HSE06 run on dimagnesium silicide [Fm-3m, No. 225], -1.5% (110) biaxial strain finished: atomic volume = 21 Å3/atom; vs experiment: unstrained Mg2Si (Fm-3m): volume 21.22 Å³/atom (diffraction)
r2SCAN run on zinc monoselenide [P63/mmc, No. 194] finished: atomic volume = 19 Å3/atom; vs experiment: ZnSe (F-43m): volume 22.76 Å³/atom (diffraction)
SOGGA run on Nb1 Pt2 Rh2 V1 Zn2 [C222, No. 21] finished: atomic volume = 14 Å3/atom
r2SCAN run on Al3B2Sb5 [Imm2] finished: atomic volume = 25 Å3/atom
LDA run on Al1 Ba1 O6 Sr1 W1 [F-43m, No. 216] finished: atomic volume = 12 Å3/atom
PBEsol run on LiTaO3 [C2/m] finished: atomic volume = 12 Å3/atom; vs experiment: LiTaO3 (R3c): volume 10.57 Å³/atom (293 K, diffraction)
r2SCAN run on ordered In0.2Al0.8Sb [I-4m2, No. 119] finished: atomic volume = 31 Å3/atom
HSE06 run on Cu2 Fe1 Sn4 [I4/mmm, No. 139] finished: atomic volume = 19 Å3/atom
PBEsol run on Ag2 Mg1 S4 Sn1 [P-42m, No. 111], -1% (001) biaxial strain finished: atomic volume = 23 Å3/atom
optPBE-vdW run on Al2 Co1 [I4/mmm, No. 139] finished: atomic volume = 13 Å3/atom
r2SCAN run on Nb2 Si2 Ta1 [P4/mbm, No. 127] finished: atomic volume = 16 Å3/atom
r2SCAN0+SOC run on Cd4 Pb1 S4 Se1 [R3m, No. 160] finished: atomic volume = 28 Å3/atom
r2SCAN+D3(BJ) run on Ga2 O6 Si1 Zn1 [P-3m1, No. 164] finished: atomic volume = 11 Å3/atom
r2SCAN run on gamma′-tetracobalt nitride finished: atomic volume = 10 Å3/atom
LDA run on SnSi3 [Cmcm], -3% biaxial strain in the (001) plane finished: atomic volume = 22 Å3/atom
r2SCAN run on K4Cu4SeS3 [Imm2], -1.2% biaxial strain in the (010) plane finished: atomic volume = 22 Å3/atom